DFT results

germanium nitride [P31c], -2.4% biaxial strain in the (0001) plane; PBEsol; lowest zone-centre optic mode frequency (negative when imaginary): 108.1 cm-1; orientationally averaged electronic relative permittivity εr,∞: 5.111; long-wavelength index of refraction (isotropic average): 2.261; birefringence (ne − no): 0.043; vs experiment: unstrained Ge3N4 (Fd-3m): refractive index 2.4 (Brillouin scattering combined with laser ultrasonics)
palladium silicide [Fm3̄m], +1% biaxial strain in the (001) plane; PBEsol; lowest zone-centre optic mode frequency (negative when imaginary): 185.0 cm-1
SbTaBr₈ [P2/m]; optB88-vdW; lowest zone-centre optic mode frequency (negative when imaginary): -30.43 cm-1
In2PAs [P3m1]; PET-OMat-S+D3(BJ) (machine-learned potential); lowest zone-centre optic mode frequency (negative when imaginary): 28.81 cm-1
alpha-Zr₂N₂S; r2SCAN; lowest zone-centre optic mode frequency (negative when imaginary): 163.3 cm-1
Th₃Al₂ [P4/mbm], -1.5% biaxial strain in the (001) plane; PBEsol; lowest zone-centre optic mode frequency (negative when imaginary): 41.09 cm-1
alpha′-Ag₃In [Pm3̄m], -0.8% biaxial strain in the (111) plane; PET-OMAD-S (machine-learned potential); lowest zone-centre optic mode frequency (negative when imaginary): 90.21 cm-1
magnesium germanium nitride [P2₁/c]; SevenNet-0 (machine-learned potential); lowest zone-centre optic mode frequency (negative when imaginary): 116.7 cm-1
titanium monosilicide [Cmmm], -2.4% uniaxial strain along [001]; PBE; lowest zone-centre optic mode frequency (negative when imaginary): 134.1 cm-1
pseudocubic cadmium indium selenide, +2.25% shear strain between [110] and [001]; PBEsol; lowest zone-centre optic mode frequency (negative when imaginary): 50.60 cm-1
Co₂Ni₆Si₃Ge [P3m1]; PET-OMat-S (machine-learned potential); lowest zone-centre optic mode frequency (negative when imaginary): 73.29 cm-1
L10 AuAg, +1% biaxial strain in the (100) plane; SevenNet-l3i5 (machine-learned potential); lowest zone-centre optic mode frequency (negative when imaginary): 87.51 cm-1